| Compound | Space group | Case | Theory | Remark | Result | expt. |
|---|---|---|---|---|---|---|
| ordered InP0.25As0.75 | I-42m | - | MACE-MPA-0 (machine-learned potential) | - | lowest zone-center optical phonon frequency (negative if imaginary) 60.07 cm^-1 | - |
| lithium aluminum ditelluride | R-3m | - | DFT-PBE | - | lowest zone-center optical phonon frequency (negative if imaginary) 60.73 cm^-1 | - |
| MoTe4Br | - | two-dimensional (2D) nanosheet, uniaxially strained in-plane by +2%, normal to a shortest lattice vector, remaining dimensions unchanged | DFT-r2SCAN | - | lowest zone-center optical phonon frequency (negative if imaginary) 16.76 cm^-1 | - |
| SrAu2As2 | P4/nmm | - | SevenNet-l3i5 (machine-learned potential) | - | lowest zone-center optical phonon frequency (negative if imaginary) -36.39 cm^-1 | - |
| InGa3Al2P6 | P-4m2 | (110)-plane biaxial strain: -1% | DFT-PBEsol | - | lowest zone-center optical phonon frequency (negative if imaginary) 59.22 cm^-1 | - |
| rutile germanium oxide | P4_2/mnm | (001)-plane biaxial strain: +1% | DFT-PBE | - | lowest zone-center optical phonon frequency (negative if imaginary) 154.6 cm^-1 | - |
| Ir2NiCoAl8 | C222 | - | MACE-MPA-0 (machine-learned potential) | - | lowest zone-center optical phonon frequency (negative if imaginary) 51.86 cm^-1 | - |
| cubic silver tantalate | - | (001)-plane biaxial strain: -1% | DFT-PBEsol | - | lowest zone-center optical phonon frequency (negative if imaginary) -95.04 cm^-1 | - |
| B3PAsSb | P3m1 | - | PET-MAD-S 1.6 (machine-learned potential) | - | lowest zone-center optical phonon frequency (negative if imaginary) 104.0 cm^-1 | - |
| ordered Sn0.5Ge0.25Si0.25 | P-4m2 | - | PET-MAD-S 1.6 (machine-learned potential) | - | lowest zone-center optical phonon frequency (negative if imaginary) 54.94 cm^-1 | - |
| ordered Ga0.5Al0.5N | R3m | [11-20]–[1-100] shear strain: +2.25% | SevenNet-0 (machine-learned potential) | - | lowest zone-center optical phonon frequency (negative if imaginary) 177.1 cm^-1 | - |
| Zn6HgTe7 | R3m | - | Stillinger-Weber (force field) | - | lowest zone-center optical phonon frequency (negative if imaginary) 21.05 cm^-1 | - |
| AlBN2 | P-6m2 | - | PBE+D3(BJ) | - | lowest zone-center optical phonon frequency (negative if imaginary) -54.26 cm^-1 | - |
| HfSiO4 | I41md | - | DFT (LDA) | - | lowest zone-center optical phonon frequency (negative if imaginary) -31.13 cm^-1; orientationally averaged electronic relative permittivity εr,∞ 4.354; orientationally averaged refractive index in the long-wavelength limit 2.087; birefringence (ne − no) 0.065 | HfSiO4 (phase not stated): electronic permittivity = 3.8 |
| TiWCu2 | P4mm | - | EAM (force field) | doubtful: it relaxed to a cell whose proportions differ from the given one's by over 8% | lowest zone-center optical phonon frequency (negative if imaginary) 138.1 cm^-1 | - |
| magnesium germanium nitride | R-3m | (0001)-plane biaxial strain: +1% | vdW-DF-C09 | - | lowest zone-center optical phonon frequency (negative if imaginary) 216.0 cm^-1 | - |
| ordered HgSe0.25Te0.75 | P-43m | uniaxial [111] strain of -3.6% | DFT-PBE | - | lowest zone-center optical phonon frequency (negative if imaginary) 13.04 cm^-1 | - |
| AlB2N3 | Cm | uniaxial [001] strain of +1% | DFT-PBE | - | lowest zone-center optical phonon frequency (negative if imaginary) 158.2 cm^-1; orientationally averaged electronic relative permittivity εr,∞ 4.826 | - |
| Pb2SbI | P3m1 | - | PET-MAD-S 1.6 (machine-learned potential) | - | lowest zone-center optical phonon frequency (negative if imaginary) 46.96 cm^-1 | - |
| SiSn | Pmma | -2.4% biaxial strain in the (001) plane | PET-MAD-S 1.6 (machine-learned potential) | - | lowest zone-center optical phonon frequency (negative if imaginary) 72.51 cm^-1 | - |
| Mg2ZnO3 | Immm | (010)-plane biaxial strain: -0.8% | DFT-PBEsol | - | lowest zone-center optical phonon frequency (negative if imaginary) 169.8 cm^-1; orientationally averaged electronic relative permittivity εr,∞ 3.767 | - |
| R8 elemental silicon | - | - | RPBE | - | lowest zone-center optical phonon frequency (negative if imaginary) 130.3 cm^-1 | - |
| KCaLuH6 | P-6m2 | - | SevenNet-0 (machine-learned potential) | - | lowest zone-center optical phonon frequency (negative if imaginary) -679.9 cm^-1 | - |
| calcium zirconium oxide | P3m1 | (0001)-plane biaxial strain: +2% | rigid-ion Morse (force field) | - | lowest zone-center optical phonon frequency (negative if imaginary) 175.0 cm^-1 | - |
| Sb2Te3 | R-3m | -1% biaxial strain in the (0001) plane | optB88-vdW | - | lowest zone-center optical phonon frequency (negative if imaginary) 48.94 cm^-1 | - |
| Li2CdSiS4 | I-4 | -3% uniaxial strain along [001] | DFT-PBE | - | lowest zone-center optical phonon frequency (negative if imaginary) 88.06 cm^-1; orientationally averaged electronic relative permittivity εr,∞ 4.627 | - |
| WTiO4 | Imm2 | - | DFT-PBEsol | - | lowest zone-center optical phonon frequency (negative if imaginary) 121.2 cm^-1 | - |
| MgZnO2 | R-3m | -1.5% biaxial strain in the (0001) plane | PET-OMat-S (machine-learned potential) | - | lowest zone-center optical phonon frequency (negative if imaginary) 160.5 cm^-1 | - |
| WGeSi2O8 | Pm | - | PET-OMAD-S (machine-learned potential) | - | lowest zone-center optical phonon frequency (negative if imaginary) 147.0 cm^-1 | - |
| Fe2Pt3Co3 | P4mm | - | PET-OMat-S (machine-learned potential) | - | lowest zone-center optical phonon frequency (negative if imaginary) 93.59 cm^-1 | - |
| ordered Ta0.5Nb0.5Al3 | Cmmm | (010)-plane biaxial strain: -2.25% | MACE-MPA-0 (machine-learned potential) | - | lowest zone-center optical phonon frequency (negative if imaginary) 139.7 cm^-1 | - |
| rocksalt sodium bromide | - | (111)-plane biaxial strain: -0.75% | DFT-PBE | - | lowest zone-center optical phonon frequency (negative if imaginary) 127.3 cm^-1; orientationally averaged electronic relative permittivity εr,∞ 2.844; orientationally averaged refractive index in the long-wavelength limit 1.687; birefringence (ne − no) 0.000 | unstrained NaBr (Fm-3m): electronic permittivity = 2.6, refractive index = 1.6412 (at 589.3 nm) |